Task: estimate the GW (G0W0 from PBE) result for antifluorite lithium telluride (Fm-3m).
Answer: calculated smallest direct gap 4.641 eV

Task: estimate the PBE0@PBE result for trigonal AlBaGeH (P3m1).
Answer: calculated smallest direct gap 2.131 eV

Q: What does WC give for rocksaline MgMoN2 (external pressure of 8 GPa)?
A: The calculated smallest direct gap is 1.657 eV.

Task: estimate the GW (G0W0 from PBE) result for cubic Li3Bi (Fm-3m).
Answer: calculated smallest direct gap 1.782 eV

Task: estimate the DFT-LDA result for tetragonal ordered Mg0.5Zn0.5O (P4/mmm) (+2.4% biaxial strain parallel to (110), zero out-of-plane strain).
Answer: calculated smallest direct gap 2.530 eV
Measurements on Mg0.5Zn0.5O (alloy, P63mc) find a band gap of 4.5 eV (film).

Q: What does HSE06@PBE give for rhombohedral calcium cyanamide (R-3m)?
A: The calculated smallest direct gap is 5.646 eV.

Q: What does DFT (PBEsol) give for zinc-blende AlAs (F-43m) (-2.25% biaxial strain in the (001) plane)?
A: The calculated smallest direct gap is 1.985 eV.
Experimentally, unstrained AlAs (zincblende, F-43m) has a smallest direct gap of 2.95 eV (300 K).

Task: estimate the DFT-LDA result for zinc-blende beryllium sulphide (+1.6% uniaxial deformation along [111]).
Answer: calculated smallest direct gap 5.268 eV

Q: What does GW (G0W0 from PBE) give for rock-salt strontium sulphide (Fm-3m) (+1.2% uniaxial deformation along [111])?
A: The calculated smallest direct gap is 4.392 eV.
When unstrained SrS (NaCl type, Fm-3m) is measured, the smallest direct gap is 4.83 eV (single crystal, 2 K, direct gap at X point).

Q: What does HSEsol give for TiSi3C4 (P-4m2) (-2% biaxial strain in the (001) plane)?
A: The calculated smallest direct gap is 2.119 eV.

Q: What does HSE06@PBE give for rock-salt potassium hydride?
A: The calculated smallest direct gap is 4.479 eV.

Task: estimate the PBE0@PBE result for AgNO3 (R-3c).
Answer: calculated smallest direct gap 4.326 eV

Q: What does DFT (PBEsol) give for rhombohedral aluminium carbide (external pressure of 15 GPa)?
A: The calculated smallest direct gap is 1.890 eV.

Task: estimate the GW (G0W0 from PBE) result for cubic intermetallic K2Pt (Fm-3m).
Answer: calculated smallest direct gap 2.523 eV

Task: estimate the GW (G0W0 from PBE) result for rock-salt silver(I) bromide (Fm-3m) (external pressure of 4 GPa).
Answer: calculated smallest direct gap 4.139 eV
In the lab, AgBr (phase not stated) at ambient pressure shows a smallest direct gap of 4.44 eV (4.2 K, exciton peak plus binding energy, optical absorption).

Q: What does GW (G0W0 from PBE) give for trigonal ordered In0.5Ga0.5N (P3m1)?
A: The calculated smallest direct gap is 0.955 eV.
In the lab, In0.5Ga0.5N (alloy, wurtzite, P63mc) shows a band gap of 1.75 eV (film, 295 K, optical absorption).

Q: What does GLLB-SC give for rhombohedral magnesium cyanamide (R-3m)?
A: The calculated smallest direct gap is 7.227 eV.

Q: What does DFT (PBEsol) give for vacancy-ordered double perovskite Cs2GeCl6 (Fm-3m) (on the lattice of Cs2SnCl6)?
A: The calculated smallest direct gap is 2.247 eV.

Q: What does DFT (PBEsol) give for rhombohedral CNNaO (R3m)?
A: The calculated smallest direct gap is 4.573 eV.

Q: What does HSEsol give for tetragonal C2SiTi (P-4m2) (under biaxial strain of -2.4% in the (110) plane) (remark: doubtful: the step to a band edge, which was taken from another method's bands, may not hold here)?
A: The calculated smallest direct gap is 1.561 eV.

Task: estimate the PW91 result for antifluorite lithia (under biaxial strain of -1.2% in the (111) plane).
Answer: calculated smallest direct gap 5.535 eV

Task: estimate the GW (G0W0 from PBE) result for antifluorite sodium telluride (+1.6% uniaxial deformation along [110]).
Answer: calculated smallest direct gap 3.458 eV

Task: estimate the DFT (PBEsol) result for chalcopyrite-type LiN2P (external pressure of 15 GPa).
Answer: calculated smallest direct gap 4.224 eV

Q: What does PW91 give for rhombohedral magnesium germanium nitride (R-3m) (+3% biaxial strain parallel to (0001), zero out-of-plane strain)?
A: The calculated smallest direct gap is 1.863 eV.
In experiments on MgGeN2 (Pna21), the band gap is 4.28 eV (film, optical transmittance).